First-principles data

NdMnO<sub>3</sub> (space group Pnma) / DFT (r2SCAN) / volume 11.8 Å³ per atom [expt.: volume = 11.90 Å³/atom (diffraction)]